- Pb$_2$CdSeTe$_2$ [I4mm]: r²SCAN mean atomic volume 31 Å^3/atom
- strontium cerium oxide (SrCeO$_3$) [P3m1], (0001) plane strained biaxially by +0.8%: CHGNet 0.3.0 (machine-learned potential) mean atomic volume 16 Å^3/atom
- SnSi$_5$Ge$_6$ [Pm], under uniaxial strain of -1.6% in the [100] direction: GFN1-xTB (tight binding) mean atomic volume 24 Å^3/atom
- Sr2Fe2O5 [Ima2], spins ferromagnetic: GGA-PBE mean atomic volume 14 Å^3/atom [lab value: Sr2Fe2O5 (Ima2): volume 13.57 Å³/atom (diffraction)]